Calculated properties

We ran r²SCAN on ScIn2YN4 in P3m1 (-1.5% biaxial strain in the (11-20) plane) and found that its elastic strain energy is 3.424 meV atom⁻¹ and its direction-averaged in-plane stress σ_ip (positive for tension) is -2.058 GPa.
When TiCr2NbO8 in Cmmm (on the lattice of TiRu2NbO8) is calculated with HSEsol, the largest local magnetic moment (spin contribution) is 2.234 μB.
We ran HSE06+SOC on rocksalt ytterbium(II) oxide and found that its calculated bandgap is 0.00 eV. As measured, YbO (Fm-3m) has a band gap of 0.25 eV (film, optical absorption).
When Mg2SSe in P3m1 is calculated with r²SCAN, the average volume per atom is 24.4 Å3/atom.
When BiPbO2 in P63/mmc is calculated with MACE-MPA-0 (machine-learned potential), the second-order elastic constant C44 is 22.27 GPa, the Poisson's ratio ν_H in the Hill approximation is 0.328, the polycrystalline longitudinal elastic wave velocity v_l is 3.402 km s⁻¹, the shear sound speed (polycrystalline) is 1.720 km s⁻¹ and the Debye temperature Θ_D from the average sound velocity is 210.5 K.
When InGaSeTe in P3m1 (+1.8% shear strain between [11-20] and [1-100]) is calculated with optB88-vdW, the calculated minimum direct band gap is 0.257 eV.
We ran PET-MAD-S 1.6+D3(BJ) (machine-learned potential) on CdTeMoO6 in P-421m (-1% biaxial strain in the (001) plane) and found that its elastic strain energy is 1.646 meV atom⁻¹ and its direction-averaged in-plane stress σ_ip (positive for tension) is -1.944 GPa.
We ran PET-OMAD-S (machine-learned potential) on TaNbC2 in P-6m2 (on the lattice of TaNbN2) and found that its lowest q = 0 optical phonon frequency ν_opt (minus sign if imaginary) is 146.6 cm-1.
When Ga2PAs in P3m1 (-3% biaxial strain in the (10-10) plane) is calculated with PET-OMat-S (machine-learned potential) (remark: without LO-TO splitting), the highest phonon wavenumber at q = 0 (without LO–TO splitting) is 357 cm-1.
When Re2S3Se in P3m1 is calculated with SCAN, the DOS near E_F (about ±0.2 eV) is 0.703 states/eV per atom.
When Cs2HfPCl in P-6m2 is calculated with r²SCAN, the average volume per atom is 40.0 Å3/atom.
When Au2SrSnO4 in P-3m1 (+2.4% biaxial strain in the (10-10) plane) is calculated with SevenNet-l3i5 (machine-learned potential), the average volume per atom is 18.1 Å3/atom.
When a sheet of WMoTe4 is calculated with PBE+rVV10L, the E_vac − E_VBM is 4.83 eV.
We ran Stillinger-Weber (force field) on CdZnHg2Te4 in P-42m (+3% uniaxial strain along [001]) (remark: without LO-TO splitting) and found that its highest phonon wavenumber at q = 0 (without LO–TO splitting) is 247 cm-1.
When ZrPtS4 in P2/m (-1% biaxial strain in the (100) plane) is calculated with PBE+rVV10L, the orientationally averaged effective hole mass (harmonic average) is 0.522 m_0.
When paraelectric LN in R-3c (-1% biaxial strain in the (11-20) plane) is calculated with PBE, the calculated minimum direct band gap is 2.616 eV. In experiments on unstrained LiNbO3 (R3c), the smallest direct gap is 4.12 eV (optical absorption).